First-principles data

Calculations on rock salt AlP (Fm-3m, #225) with PBE+D3(BJ) yield a volume of 15.7 Å³ per atom.

With CHGNet 0.3.0 (machine-learned potential), we obtain for Ca2Mn2N (P4/mmm) (+0.5% biaxial strain in the (001) plane) a volume of 19.5 Å³ per atom.

Calculations on ordered Mg0.5Zn0.5Se (Cm, #8) with DFT-PBEsol yield a volume of 24.3 Å³ per atom.

Calculations on In5Sb3As2 (I-4m2) (-1.5% biaxial strain in the (001) plane) with PET-OMat-S (machine-learned potential) yield a volume of 33.3 Å³ per atom.

Calculations on AlB5N4P2 (Cm, #8) with GFN1-xTB (tight binding) yield a volume of 12.2 Å³ per atom.

With DFT-PBEsol, we obtain for Be2Cr (Fd-3m, #227) (pressure: 9 GPa) a volume of 8.3 Å³ per atom.

Calculations on Sr2SeSO2 (R3m) with SevenNet-l3i5 (machine-learned potential) yield a volume of 24.2 Å³ per atom.

With MACE-MPA-0 (machine-learned potential), we obtain for GaSe (I4/mcm, #140) a volume of 24.3 Å³ per atom. In experiments on GaSe (P63/mmc), the volume is 24.13 Å³/atom (diffraction).